Ca3Pb2SnTe6 (C2/m) was studied in r2SCAN-L, where its V/N equals 33.3 A^3/atom. Within r2SCAN-L, B2 CoGa (+3% equibiaxial strain in (111)) is found to have a theoretical energy band gap of 0.00 eV. Within r2SCAN, MoIr3 (P63/mmc) is found to have a ρ_calc of 19.41 g/cm3, a mean NN distance of 2.707 angstrom, an a-axis lattice constant of 5.503 angstrom, a length of lattice vector c of 4.387 angstrom and an average distance from the Ir site to its 12 nearest neighbors of 2.730 angstrom. Experiment gives it a = 5.487, c = 4.385 Å (MgCd3 type). Within MACE-MPA-0 (machine-learned potential), P2Y (P6/mmm) is found to have an E_form of -0.72 eV atom⁻¹. AlAs3Ga3P (P3m1) (+2% equibiaxial strain in (0001)) was studied in r2SCAN, where its total energy per atom referenced to zero strain equals 9.735 meV per atom and its ⟨σ∥⟩ (tension positive) equals 3.394 GPa. Within r2SCAN, Pt3Si2 (R-3m) (fixed Co3Si2 cell) is found to have a lowest zone-centre optic mode frequency (negative when imaginary) of -159.9 1/cm. Within vdW-DF3-opt2, Hf2S5TeW (P3m1) is found to have a V/N of 20.9 A^3/atom. Ge3O8Si (C2/m) was studied in LDA, where its theoretical minimum direct energy gap equals 2.356 eV. Within BLYP, Pd (-1.6% strain applied along the [111] axis) is found to have a D(E) averaged from about 0.2 eV below to about 0.2 eV above EF of 2.455 states/eV per atom, a Fermi-surface average of vF of 2.567 10⁵ m/s, a ħω_p (directional average) of 6.572 eV, a ħω_p,ab of 6.421 eV, a c-axis Drude plasma frequency of 6.864 eV and a ρ0λ averaged over transport directions of 4.748 10⁻¹⁶ Ω m². In experiments on unstrained Pd (Fm-3m), the plasma energy is 5.67 eV (from infrared Drude fit, optical), the plasma energy is 5.46 eV (Drude fit by eye to infrared optical constants) and the plasma energy is 6.5 eV (crystalline, Drude fit). MgSe2Zn (R3m) (under 1.5 GPa pressure) was studied in r2SCAN, where its V/N equals 23.8 A^3/atom. CdF6Pb (R-3) was studied in DD-RSH-CAM, where its theoretical minimum direct energy gap equals 7.539 eV. HfO3Pb (R-3) was studied in r2SCAN, where its relative permittivity εr (electronic contribution, averaged over directions) equals 4.362, its zero-frequency electronic refractive index (directional average) equals 2.089 and its double refraction (ne − no) equals -0.122. Within PBEsol, BaCuGa3 (I4mm) is found to have a single-crystal elastic constant C33 of 89.99 GPa, a single-crystal elastic constant C44 of 45.96 GPa, a ħω_p (directional average) of 5.383 eV, a ħω_p,ab of 5.777 eV, a c-axis Drude plasma frequency of 4.492 eV and a ρ0λ averaged over transport directions of 12.87 10⁻¹⁶ Ω m². Within PBEsol, AgBaBr6 (R-3m) is found to have a D(E) averaged from about 0.2 eV below to about 0.2 eV above EF of 0.349 states/eV per atom, a G_Hill of 8.28 GPa, a Young's modulus (Voigt–Reuss–Hill average) of 21.98 GPa, a single-crystal elastic constant C11 of 24.86 GPa, a single-crystal elastic constant C12 of 12.55 GPa and a single-crystal elastic constant C13 of 22.43 GPa. Within PET-MAD-S 1.6 (machine-learned potential), Ca8SeSTe6 (Pmm2) is found to have a V/N of 37.4 A^3/atom. Within HSE06, Mg2Pd3Sb (P-3m1) (-1.2% equibiaxial strain in (0001)) is found to have a lowest zone-centre optic mode frequency (negative when imaginary) of 69.75 1/cm.